Benchmark for Mg5Hg3 (P63/mcm)

Lattice constant c
- calculated, r2SCAN: 5.805 Å
- calculated, PBE: 5.848 Å
- lab: 5.93 Å (D8_8 type)
- lab: 5.931 Å (Mn5Si3 type)
- lab: 5.92 Å (D8_8)

Lattice constant a
- calculated, PBE: 8.356 Å
- calculated, r2SCAN: 8.261 Å
- lab: 8.26 Å (Mn5Si3 type)

Band gap
- calculated, r2SCAN+rVV10: 0.00 eV
- calculated, PBE: 0.00 eV
- calculated, revTPSS: 0.00 eV
- calculated, r2SCAN: 0.00 eV
- lab: 0 eV (hP16 (Mn5Si3 type), a metal, no gap)

Melting point
- calculated, PET-MAD corrected by r2SCAN, by thermodynamic integration: 788 K
- lab: 562 °C, or 835 K

Formation energy
- calculated, r2SCAN+rVV10: -0.234 eV/atom
- calculated, PBE: -0.219 eV/atom
- calculated, r2SCAN: -0.228 eV/atom
- lab: -217 kJ/mol for Mg5Hg3, or -0.281 eV/atom (formation enthalpy, 298 K, Knudsen effusion mass spectrometry)

Volume
- calculated, PBE: 22.19 Å³/atom
- calculated, PET-MAD-S 1.6 (machine-learned potential): 21.44 Å³/atom
- calculated, r2SCAN+rVV10: 21.13 Å³/atom
- calculated, r2SCAN: 21.56 Å³/atom
- lab: 21.90 Å³/atom (diffraction)